formula, space group, case, functional, result, experimental value
normal spinel In2MgO4, -, -, PBEsol+D3(BJ), formation energy -2.02 eV per atom, -
rhombohedral SnPbSSe, R3m, -, MACE-MPA-0 (machine-learned potential), formation energy -0.48 eV per atom, -
WSeTe, -, "P on the Se site (P_{Se}) in a sheet, 1 in every 12 substituted", GGA-PBE, calculated widest gap near the Fermi level 0.813 eV; calculated gap between filled and empty levels 0.213 eV, -
zinc-blende InAs, -, -, PBE+D3(BJ), volume 28.6 Å³ per atom, volume 27.79 Å³/atom (diffraction)
Si4H, -, "2D slab, H → Br in the outermost H layer", optB86b-vdW, electron affinity 4.64 eV, -
Nb2BP, P63/mmc, -, PET-MAD-S 1.6 (machine-learned potential), formation energy -0.97 eV per atom, -
rhombohedral NbTaLiNaO6, R3, -, GGA-PBE, calculated widest gap near the Fermi level 3.244 eV; calculated gap between filled and empty levels 3.244 eV, -
rhombohedral NbTaNa2O6, R3, -, r²SCAN, volume 11.9 Å³ per atom, -